DFT results

Experiment gives Pt (Fm-3m) a bulk modulus of 277 GPa (298 K). SCAN gives fcc platinum a bulk modulus of 295 GPa.

GGA-PBE predicts that Li8HfO6 [R-3] (+1% biaxial strain in the (0001) plane) has a lattice parameter along the a axis of 5.547 Å, a c-axis lattice parameter of 15.39 Å, a ρ of 4.008 g cm⁻³, an average distance from each atom to its closest neighbor of 1.956 Å, a minimum first-shell coordination distance d$_{min}$ of O of 1.911 Å and a maximum distance from O to its first-shell neighbors of 2.143 Å.

MACE-MPA-0 (machine-learned potential) predicts that NiCuAl2 [P4/mmm] (+1% biaxial strain in the (100) plane) (remark: without LO-TO splitting) has a highest Γ-point phonon frequency of 318 cm⁻¹.

PET-OMAD-S+D3(BJ) (machine-learned potential) gives In3Al4P3As4 [R3m] (-1.6% biaxial strain in the (0001) plane) a volume per atom of 22.8 A^3/atom.

r²SCAN predicts that a nanosheet of ordered WSe$_{1.5}$Te$_{0.5}$ has a calculated band-gap energy of 1.63 eV.

rigid-ion Morse (force field) gives ordered Mg$_{0.5}$Zn$_{0.5}$O [C2] a volume per atom of 9.3 A^3/atom.

PET-MAD-S 1.6 (machine-learned potential) gives ScNbGa$_2$Sb$_2$ [Amm2] ((001)-plane biaxial strain: +0.8%) a ΔE vs. the undeformed cell of 1.412 meV atom⁻¹ and an average in-plane stress (tensile positive) of 1.396 GPa.

LDA predicts that PtZnSn2 [P-3m1] has a formation energy per atom of -0.35 eV atom⁻¹.

GGA-PBE gives NaGa4 [I4/mmm] (-2.4% biaxial strain in the (001) plane) a lowest optical phonon frequency at Γ (imaginary shown as negative) of 40.78 cm⁻¹.

GGA-PBE gives TiFe$_3$Co$_2$ [Cmmm] ((010)-plane biaxial strain: -1%) (remark: doubtful) a magnetic moment per atom of 1.51 μB/atom.

PBE+D3(BJ) predicts that InGaAlN$_3$ [P3m1] has a harmonic mean of the directional hole effective masses of 0.702 m_0.

HSE06 gives Ba2MoO8RuSr2 [Amm2, No. 38] (+2% biaxial strain in the (001) plane) a calculated band-gap energy of 0.89 eV.

GGA-PBE predicts that NbMoCN [R3m] (-3% biaxial strain parallel to (0001), zero out-of-plane strain) has a calculated band-gap energy of 0.00 eV.

rev-vdW-DF2 gives Zn$_2$SnTe$_3$ [P3m1] a harmonic mean of the directional hole effective masses of 0.355 m_0.

HSE06@PBE gives a nanosheet of MoSeTe (under an in-plane biaxial strain of +1%) (remark: doubtful) an E$_{vac}$ − E$_{CBM}$ of 3.82 eV.

GGA-PBEsol predicts that HgSnN$_2$ [R3m] (uniaxial [11$\bar{2}$0] strain of -1.2%) has an electronic density of states near the Fermi level (within about 0.2 eV) of 0.239 states/eV per atom, a mean magnitude of the group velocity on the Fermi surface of 1.860 10⁵ m/s, a ΔE vs. the undeformed cell of 0.506 meV atom⁻¹ and a uniaxial stress (tension positive) of -0.846 GPa.

PET-MAD-S 1.6 (machine-learned potential) predicts that Al4As3Sb [Pmm2] has a bulk modulus of 62 GPa.

GGA-PBE gives CaSc2Ge2 [P4mm] a formation energy per atom of -0.42 eV atom⁻¹.

In experiments on unstrained BeTe (F-43m), the smallest direct gap is 4.2 eV. vdW-DF-C09 gives wurtzite beryllium telluride [P6$_3$mc] ((0001)-plane biaxial strain: -2.25%) a calculated minimum direct band gap of 3.282 eV.

GGA-PBEsol gives RuNiAl$_2$ [P4/mmm] a formation energy per atom of -0.68 eV atom⁻¹.

In the lab, SiO2 (P3121) at ambient pressure shows a volume of 12.58 Å³/atom (diffraction). non-SCC DFTB (tight binding) predicts that SiO$_2$ (silica) [P6$_3$22] (pressurized to 4 GPa) has a volume per atom of 13.4 A^3/atom.

GGA-PBE gives ordered Mg$_{0.4}$Cd$_{0.4}$Hg$_{0.2}$Se [P3m1] a formation energy per atom of -0.78 eV atom⁻¹.

PET-OMAD-S (machine-learned potential) gives Cu4Zn [P-6m2] (+1.8% shear strain between [0001] and [11-20]) a ΔE vs. the undeformed cell of 0.534 meV atom⁻¹ and a shear stress τ of 0.804 GPa.

GGA-PBEsol gives WIrO$_4$ [Pmmm] (remark: doubtful: it includes the strain energy of another functional's geometry) a formation energy per atom of -1.36 eV atom⁻¹.

r²SCAN gives Zr2Ti2CN3 [R-3m] (-0.75% biaxial strain in the (0001) plane) a lattice parameter along the a axis of 3.122 Å, a c-axis lattice parameter of 30.97 Å, a ρ of 6.330 g cm⁻³, an average distance from each atom to its closest neighbor of 2.206 Å, a minimum first-shell coordination distance d$_{min}$ of C of 2.163 Å and a maximum distance from C to its first-shell neighbors of 2.163 Å.

GGA-PBEsol gives GaBNSb [R3m] (pressurized to 6 GPa) a volume per atom of 14.3 A^3/atom.

revPBE+U gives KGdIr$_2$Se$_6$ [P4/mmm] ((001)-plane biaxial strain: +2.4%) an electronic density of states near the Fermi level (within about 0.2 eV) of 0.734 states/eV per atom and a degree of spin polarisation around E$_F$ of -1.40 %.

r²SCAN predicts that ZnSnN$_2$ (zinc tin nitride) [P2$_1$/c] has a harmonic mean of the directional hole effective masses of 0.209 m_0 and a ΔE relative to Ima2 of -373.0 meV atom⁻¹.

GGA-PBEsol predicts that RhCu$_3$ [Cmme] (pressurized to 2 GPa) has an electronic density of states near the Fermi level (within about 0.2 eV) of 0.711 states/eV per atom.

Experimentally, YAs (Fm-3m) has a volume of 24.21 Å³/atom (diffraction). GGA-PBE gives rocksalt yttrium arsenide [Fm$\bar{3}$m] a volume per atom of 24.7 A^3/atom.

PET-OMAD-S (machine-learned potential) predicts that ZrMo$_5$N$_6$ [C2/m] ((010)-plane biaxial strain: +3%) has a ΔE vs. the undeformed cell of 34.33 meV atom⁻¹ and an average in-plane stress (tensile positive) of 17.86 GPa.

MACE-MPA-0 (machine-learned potential) predicts that MnNiSe$_2$ [R$\bar{3}$m] has a formation energy per atom of -0.23 eV atom⁻¹.